Calculated properties

InGaTe2 [I222], at 0.5 GPa | r2SCAN | volume 30.4 Å^3/atom
Ag3Cd2AsO6 [C2/m], +2.4% shear strain between [010] and [100] | CHGNet 0.3.0 (machine-learned potential) | total energy per atom referenced to zero strain 0.659 meV atom⁻¹ | shearing stress 0.594 GPa
RhPtAl2 [Fm-3m] | HSE06 | DOS near EF (about ±0.2 eV) 0.495 states/eV per atom | Fermi-surface average of vF 6.630 10⁵ m/s
L12 AuCu₃ [Pm3̄m, No. 221] | WC | volume 12.9 Å^3/atom; vs expt.: volume 13.08 Å³/atom (diffraction)
tetragonal Ti₃Ru₂Fe [P4/mmm, No. 123], P = 12 GPa | MACE-MPA-0 (machine-learned potential) | volume 13.4 Å^3/atom
rhombohedral ordered Mg₀.₄Hg₀.₄Zn₀.₂S [R3m, No. 160] | PET-OMat-S (machine-learned potential) | Hill-averaged shear modulus GH 19.43 GPa | E_VRH 52.09 GPa | elastic tensor component C11 84.00 GPa | elastic tensor component C12 40.03 GPa | elastic tensor component C13 36.61 GPa | elastic tensor component C33 94.44 GPa
MgAl₂O₄ spinel [Fd3̄m, No. 227] | PBEsol (remark: doubtful: the k-mesh, or the interpolation on it, may be too coarse) | optical absorption threshold at 10 per micron 5.770 eV
orthorhombic ordered Cs₀.₅Na₀.₅BiTi₂O₆ [Amm2, No. 38], -1% isotropic strain within the (001) plane | PBEsol (remark: doubtful) | hole conductivity effective mass (directional harmonic mean) 1.472 mₑ